DFT results

Compound  Symmetry  System  Theory  Remark  Result  expt.
rhombohedral WAl5  R32, no. 155  +1.2% uniaxial strain along [1-100]  PBEsol  -  calculated energy gap 0.0 eV  -
Co7In  Fm-3m  -  PBEsol  -  bulk elastic modulus 196 GPa  -
trigonal SrAg2Se2  P-3m1, no. 164  -  optB88-vdW  -  cell volume per atom 25 Å^3/atom  -
monoclinic CuAlSSe  Cc, no. 9  -  r²SCAN  -  static ε_r 8  -
tetragonal Mg3Zn2Sn  P4/mmm, no. 123  -  PET-OMAD-S (machine-learned potential)  -  cell volume per atom 19 Å^3/atom  -
trigonal MgCdZnS3  P3m1, no. 156  -  MACE-MPA-0 (machine-learned potential)  -  ΔH_f -0.9 eV/atom  -
orthorhombic Ga2Al3P3Sb2  Imm2, no. 44  -  r²SCAN  -  cell volume per atom 24 Å^3/atom  -
orthorhombic CsKAu2F8  Imm2, no. 44  on the lattice of CsRbAu2F8  r²SCAN  without LO-TO splitting  highest Γ-point phonon frequency 588 1/cm  -
tetragonal CaAu2Ge2  I4/mmm, no. 139  on the lattice of CaPd2Ge2  r2SCAN-L  -  electronic density of states near the Fermi level (within about 0.2 eV) 0.268 states/eV per atom  -
orthorhombic TiSi3O8  Cmmm, no. 65  -  PBEsol  -  cell volume per atom 8 Å^3/atom  -
cubic Ba2HfMnO6  Fm-3m, no. 225  -  PET-OMat-S (machine-learned potential)  not the ground state  Hill shear modulus 102.7 GPa; aggregate Young's modulus Y (VRH) 251.1 GPa; elastic constant C11 281.6 GPa; elastic constant C12 85.16 GPa; elastic constant C44 105.8 GPa; Voigt-Reuss-Hill Poisson ratio ν_VRH 0.222  -
MgCdPt2In2  P-4m2  +2% biaxial strain in the (001) plane, other dimensions held  HSE06  doubtful  total energy per atom referenced to zero strain 9.555 meV per atom  -
Fe3PtN  Pm-3m  -  r²SCAN  -  ΔH_f -0.2 eV/atom  -
rhombohedral CaPdAgGa  R3m, no. 160  on the lattice of CaPdCuGa  TASK  -  electronic density of states near the Fermi level (within about 0.2 eV) 0.420 states/eV per atom; average Fermi velocity 7.994 10⁵ m/s  -
MgRuGa  Pmmm  -  LDA  without LO-TO splitting  highest Γ-point phonon frequency 337 1/cm  -
LiMgPdSn-type MnFeCoSi  -  -  PBEsol+DMFT  -  maximum long-time d-shell magnetic moment in the paramagnetic phase 3.007 μ_B; max. d-shell μ_inst 3.273 μ_B  -
Mg3Cd2Se5  I-4m2  on the lattice of Mg3Hg2Se5  PBEsol  -  lowest Γ-point phonon frequency excluding acoustic modes (imaginary reported as negative) 38.92 1/cm  -
cubic Cs2RbGaF6  Fm-3m, no. 225  -  PBEsol  without LO-TO splitting  highest Γ-point phonon frequency 515 1/cm  -
monoclinic AlGa3P2Sb2  C2, no. 5  -2% biaxial strain in the (100) plane  r²SCAN  -  lattice constant a 13.03 Å; cell parameter along the b axis 5.689 Å; cell parameter along the c axis 5.687 Å; density ρ 4.744 g cm⁻³; mean nearest-neighbour distance 2.431 Å; shortest Sb nearest-neighbour distance 2.612 Å  -
tetragonal TiAu4  I4/m, no. 87  +2.4% biaxial strain in the (110) plane, other dimensions held  PBEsol  doubtful: the average over energy may be far from the value at the Fermi level itself, and can even change the other way  electronic density of states near the Fermi level (within about 0.2 eV) 0.729 states/eV per atom  -
rhombohedral AgSbTe2  R-3m, no. 166  -  PBEsol  -  elastic constant C13 52.03 GPa; elastic constant C33 75.89 GPa; elastic constant C44 30.44 GPa; Voigt-Reuss-Hill Poisson ratio ν_VRH 0.341; longitudinal wave speed c_L in a polycrystal 3.469 km s⁻¹; transverse elastic wave velocity in the polycrystal 1.703 km s⁻¹  AgSbTe2 (alloy, Fm-3m): longitudinal speed of sound 2.758 km/s (97% dense, ultrasonic pulse-echo), transverse speed of sound 1.629 km/s (97% dense, ultrasonic pulse-echo)
rhombohedral BeZn3S3Se  R3m, no. 160  -  PBEsol  without LO-TO splitting  highest Γ-point phonon frequency 586 1/cm  -
tetragonal NaCd2AlS4  I-42m, no. 121  on the lattice of AgCd2AlS4  AK13  -  calculated energy gap 3.9 eV  -
monoclinic Cd2ICl5  C2, no. 5  -  PBEsol  -  highest Gamma-point phonon wavenumber of the calculated cell 274.9 1/cm; energy of mixing ΔE_mix (reference states: CdI3 and CdCl3, both in space group C2) -90.19 meV per atom  -
Ni3V2O8  P-1  -  r2SCAN+rVV10  -  electron effective mass 2.65 m_0  -
trigonal CsGaPH  P3m1, no. 156  -  PBEsol+D3(BJ)+SOC  -  electron effective mass 0.15 m_0  -
rhombohedral BiInS2  R3m, no. 160  -  LDA  -  ΔH_f -0.4 eV/atom  -
TaNiCuSi2  I-4m2  -  HISS  -  cell volume per atom 13 Å^3/atom  -
tetragonal NbCu2  I4/mmm, no. 139  -  rSCAN  doubtful: it includes the strain energy of another functional's geometry  ΔH_f 0.1 eV/atom  -
tetragonal CaMg2NP  P4/mmm, no. 123  -  N12-SX  -  cell volume per atom 16 Å^3/atom  -
tetragonal AgInS2  -  +2% uniaxial strain along [100]  r²SCAN  -  lowest Γ-point phonon frequency excluding acoustic modes (imaginary reported as negative) 30.62 1/cm  -
orthorhombic BaCaCdSe3  Cmcm, no. 63  -  r²SCAN  without LO-TO splitting  highest Γ-point phonon frequency 222 1/cm  -